With PBE, we obtain for CaPbTe2 in P4/mmm a V/N of 34 A^3/atom.
Calculations on PtAu in #221 with SevenNet-l3i5 (machine-learned potential) yield a V/N of 17 A^3/atom.
With PET-OMat-S (machine-learned potential), we obtain for TiPtSi2 in Pmmm (remark: doubtful: it relaxed to a cell whose proportions differ from the given one's by over 8%) a V/N of 14 A^3/atom.
With r²SCAN, we obtain for HgSn2 in #225 a V/N of 29 A^3/atom.
With PBE, we obtain for ZrPbS in #129 (P = 1.5 GPa) a V/N of 22 A^3/atom.
With optB88-vdW, we obtain for HfTe2 in Pa-3 a V/N of 30 A^3/atom.
Calculations on ZrVCo in Amm2 with PBE yield a V/N of 15 A^3/atom.
With LDA, we obtain for Ag7In3 in #156 ((0001) plane strained biaxially by -0.75%) a V/N of 18 A^3/atom.
Calculations on Ge2InSbTe5 in #164 (P-3m1 chemical order, 33% hetero-pairs) with rev-vdW-DF2 yield a V/N of 30 A^3/atom.
Calculations on Sr2GaSbO6 in #225 ((110) plane strained biaxially by +1%) with RPBE yield a V/N of 13 A^3/atom.
With PBE, we obtain for A-type Y2O3 in P-3m1 (+1% biaxial strain in the (0001) plane) a V/N of 14 A^3/atom. As measured, unstrained Y2O3 (Ia-3) has a volume of 14.87 Å³/atom (diffraction).
Calculations on trigonal Se in #154 with PBE+D3(BJ) yield a V/N of 24 A^3/atom. In the lab, Se (P3221) shows a volume of 27.26 Å³/atom (diffraction).
With r²SCAN, we obtain for In3Al2Sb5 in C2 a V/N of 33 A^3/atom.
Calculations on D023-ZrGa3 with LDA yield a V/N of 16 A^3/atom.
Calculations on Co2NiSi6 in P-3m1 with PBEsol yield a V/N of 13 A^3/atom.
With PBEsol, we obtain for HfTiN in Cmmm (+3.6% uniaxial strain along [001]) a V/N of 14 A^3/atom.
Calculations on KBiHf2O6 in #38 ((001) plane strained biaxially by +2.4%) with PBE yield a V/N of 15 A^3/atom.
Calculations on FeNi2 in #65 ((100) plane strained biaxially by -1.5%) with EAM (force field) yield a V/N of 10 A^3/atom.
With MACE-MPA-0 (machine-learned potential), we obtain for CrMoC2 in R-3m a V/N of 9 A^3/atom.
With MACE-MPA-0 (machine-learned potential), we obtain for Hf2TiSiO8 in #119 a V/N of 12 A^3/atom.
Calculations on 2H-CuScO2 in #194 with PBEsol yield a V/N of 13 A^3/atom. When it is measured, the volume is 12.78 Å³/atom (11 K, diffraction).
Calculations on ordered Sc0.75Al0.25N in #221 with PET-MAD-S 1.6 (machine-learned potential) yield a V/N of 11 A^3/atom.
With MACE-MPA-0 (machine-learned potential), we obtain for wolframite-type ScTaO4 in P2/c a V/N of 12 A^3/atom.
Calculations on InGaPAs in R3m with LDA yield a V/N of 24 A^3/atom.